{"compound": "Cl4 Hf1", "space_group": "P2/c, No. 13", "system": "(001) biaxial strain, ε = +2%", "method": "HSE06@PBE", "calculated minimum direct energy gap [eV]": 5.487}
{"compound": "O2 Si1", "space_group": "P6322, No. 182", "system": "-2.4% [11-20] uniaxial strain, lateral dimensions fixed", "method": "DFT-HSE06", "calculated minimum direct energy gap [eV]": 7.425, "50th-percentile optical transition energy [eV]": 15.87, "experimental value": "unstrained O2 Si1 (P42/mnm): optical gap = 8.75 eV (single crystal, 290 K, optical absorption threshold)"}
{"compound": "In3 Li1 Sb2 Te2", "space_group": "P-4m2, No. 115", "method": "evGW@r²SCAN", "calculated minimum direct energy gap [eV]": 1.072}
{"compound": "orthorhombic CsPbBr3", "method": "rSCAN", "calculated minimum direct energy gap [eV]": 3.359}
{"compound": "Al2 Ga6 S3 Se5", "space_group": "P3m1, No. 156", "system": "(0001) biaxial strain, ε = +1.5%", "method": "HSE06+D3", "calculated minimum direct energy gap [eV]": 2.057, "harmonic mean of the directional hole effective masses [m₀]": 0.689, "strain energy per atom [meV atom⁻¹]": 3.848, "mean in-plane stress (negative in compression) [GPa]": 1.888}
{"compound": "As1 F1 O1", "space_group": "Cc, No. 9", "system": "8 GPa", "method": "DD-RSH-CAM", "calculated minimum direct energy gap [eV]": 6.861}
{"compound": "Ba2 Bi1 Br1", "space_group": "R-3m, No. 166", "system": "fixed Ba2BiI cell", "method": "DFT-r2SCAN", "calculated minimum direct energy gap [eV]": 1.335}
{"compound": "Ag2 O2 Pd1", "space_group": "Immm, No. 71", "method": "DFT-HSE06", "calculated minimum direct energy gap [eV]": 1.698}
{"compound": "N5 Sb3", "space_group": "C2/c, No. 15", "method": "revPBE0", "calculated minimum direct energy gap [eV]": 1.840}
{"compound": "Ca2 N1 Sb1 Zn1", "space_group": "P21/m, No. 11", "method": "N12-SX", "calculated minimum direct energy gap [eV]": 1.285}
{"compound": "Ag2ZnSiO4", "space_group": "Pc", "method": "DD-PBE0", "calculated minimum direct energy gap [eV]": 2.651}
{"compound": "Cd5 Mg1 S1 Te5", "space_group": "Pmm2, No. 25", "method": "PBEsol+U", "calculated minimum direct energy gap [eV]": 0.741}
{"compound": "Ag4 O5 Se1", "space_group": "I4/m, No. 87", "system": "fixed Ag4TeO5 cell", "method": "DFT-HSE06", "calculated minimum direct energy gap [eV]": 0.641}
{"compound": "Al2GeS", "space_group": "I-42d", "system": "at 6 GPa", "method": "DFT-HSE06", "calculated minimum direct energy gap [eV]": 2.090, "harmonic mean of the directional hole effective masses [m₀]": 0.512, "50th-percentile optical transition energy [eV]": 4.927}
{"compound": "Ag2 Cs3 I1", "space_group": "P4/mmm, No. 123", "system": "[100] axis strained uniaxially by +1.5%", "method": "N12-SX", "calculated minimum direct energy gap [eV]": 1.337}
{"compound": "rutile MgF2", "space_group": "P42/mnm", "system": "+2% biaxial strain in the (110) plane", "method": "DFT-HSE06", "calculated minimum direct energy gap [eV]": 9.217, "experimental value": "unstrained MgF2 (P42/mnm): band gap = 12.2 eV"}
{"compound": "Hg2 S1 Te3 Zn2", "space_group": "P3m1, No. 156", "method": "DFT-HSE06", "calculated minimum direct energy gap [eV]": 0.307, "harmonic mean of the directional hole effective masses [m₀]": 0.140}
{"compound": "Ba1 Hf2 O6 Sn1", "space_group": "Fm-3m, No. 225", "method": "DFT-HSE06", "calculated minimum direct energy gap [eV]": 3.857}
{"compound": "O8 P1 Sc2 V1", "space_group": "I-4m2, No. 119", "system": "6 GPa", "method": "PBEsol+U", "calculated minimum direct energy gap [eV]": 3.114, "experimental value": "ScV0.5P0.5O4 (alloy, I41/amd) at ambient pressure: band gap = 3.46 eV (295 K, diffuse reflectance)"}
{"compound": "Ge2 Se1 Sn2 Te3", "space_group": "Pm, No. 6", "system": "[010] axis strained uniaxially by +0.8%", "method": "DFT-HSE06", "calculated minimum direct energy gap [eV]": 0.870}
{"compound": "Hg3 Mg2 Te7 Zn2", "space_group": "R3m, No. 160", "system": "(10-10) biaxial strain, ε = -1.5%", "method": "DFT-HSE06", "calculated minimum direct energy gap [eV]": 0.921}
{"compound": "Cs1 I5 In4", "space_group": "R-3m, No. 166", "method": "DFT-PBEsol", "calculated minimum direct energy gap [eV]": 1.270}
{"compound": "C1 Si5", "space_group": "R32, No. 155", "system": "(0001) biaxial strain, ε = -0.5%", "method": "PBEsol0", "calculated minimum direct energy gap [eV]": 2.220}
{"compound": "In2Ga5P7", "space_group": "R3m", "system": "+4.5% uniaxial strain along [0001], other dimensions held", "method": "DFT-HSE06", "calculated minimum direct energy gap [eV]": 1.336}
{"compound": "C2H4N2S2", "space_group": "P21/c", "method": "MN12-SX", "calculated minimum direct energy gap [eV]": 3.253}
{"compound": "rhodochrosite (MnCO3)", "method": "DFT-HSE06", "calculated minimum direct energy gap [eV]": 5.453, "maximum local spin moment [μB]": 4.611, "experimental value": "ordered moment = 5 μB (calcite, for Mn)"}
{"compound": "Ge3 O4", "space_group": "Pbam, No. 55", "system": "under +3.38% shear between [100] and [010]", "method": "DFT-r2SCAN", "calculated minimum direct energy gap [eV]": 1.861}
{"compound": "Cs2 I5 O1 Ta1", "space_group": "I4mm, No. 107", "method": "GW (G0W0 from HSE06)", "calculated minimum direct energy gap [eV]": 3.402}
{"compound": "Mg1 Se3 Sr2", "space_group": "P-3m1, No. 164", "system": "fixed Sr2MgS3 cell", "method": "DD-PBE0", "calculated minimum direct energy gap [eV]": 3.785}
{"compound": "C2H9N4O4As", "space_group": "Cc, No. 9", "system": "1.5 GPa", "method": "DD-r²SCANH", "calculated minimum direct energy gap [eV]": 8.430}
{"compound": "Ca2 Se2 Te1", "space_group": "I4/mmm, No. 139", "method": "DFT-r2SCAN", "calculated minimum direct energy gap [eV]": 1.277}
{"compound": "Ga1 Mg1 N3 Si1", "space_group": "Cc, No. 9", "method": "DFT-r2SCAN", "calculated minimum direct energy gap [eV]": 4.226}